{"formula": "Rh3Nb2W", "sg": "#123", "xc": "hybrid DFT (HSE06)", "average volume per atom [Å³ per atom]": 15.1}
{"formula": "Ga5InAs6", "sg": "#156", "xc": "GFN1-xTB (tight binding)", "average volume per atom [Å³ per atom]": 24.2}
{"formula": "CrSi2-type NbGe2", "xc": "DFT (LDA)", "average volume per atom [Å³ per atom]": 15.5}
{"formula": "Cu3RuY4", "sg": "#123", "xc": "PET-OMat-S (machine-learned potential)", "average volume per atom [Å³ per atom]": 20.6}
{"formula": "LaLu3N2Se2F2", "sg": "Cm", "case": "+1% biaxial strain in the (010) plane", "xc": "DFT (PBEsol)", "average volume per atom [Å³ per atom]": 18.7}
{"formula": "CuAg5", "sg": "#123", "xc": "MS-PBEl", "average volume per atom [Å³ per atom]": 16.2}
{"formula": "NbHfZrN3", "sg": "#156", "xc": "hybrid DFT (HSE06)", "average volume per atom [Å³ per atom]": 11.3}
{"formula": "GaTi2N", "sg": "#166", "case": "at 5 GPa", "xc": "DFT (PBEsol)", "average volume per atom [Å³ per atom]": 12.3}
{"formula": "palmierite-type Nb2Ba3O8", "xc": "vdW-DF2", "average volume per atom [Å³ per atom]": 18.6, "observed": "volume = 17.29 Å³/atom (diffraction)"}
{"formula": "CoTa", "sg": "#63", "xc": "hybrid DFT (HSE06)", "average volume per atom [Å³ per atom]": 14.0}
{"formula": "AgPtW", "sg": "#129", "case": "ε_biax = -1.2% in the (001) plane", "xc": "HSEsol", "average volume per atom [Å³ per atom]": 15.4}
{"formula": "ordered Ge0.25Si0.75", "sg": "#9", "case": "+1.5% uniaxial deformation along [100]", "xc": "DFT (r2SCAN)", "average volume per atom [Å³ per atom]": 19.1}
{"formula": "Po3Se2S4", "sg": "#1", "xc": "SCAN+rVV10", "average volume per atom [Å³ per atom]": 27.4}
{"formula": "Al2AgAu2Mg", "sg": "#164", "xc": "DFT (PBEsol)", "average volume per atom [Å³ per atom]": 16.6}
{"formula": "PbOsNbLi", "sg": "#216", "xc": "MS2", "average volume per atom [Å³ per atom]": 16.2}
{"formula": "r-BN", "case": "-3% uniaxial deformation along [11-20]", "xc": "rev-vdW-DF2", "average volume per atom [Å³ per atom]": 8.6, "observed": "unstrained BN (F-43m): volume = 5.91 Å³/atom (diffraction)"}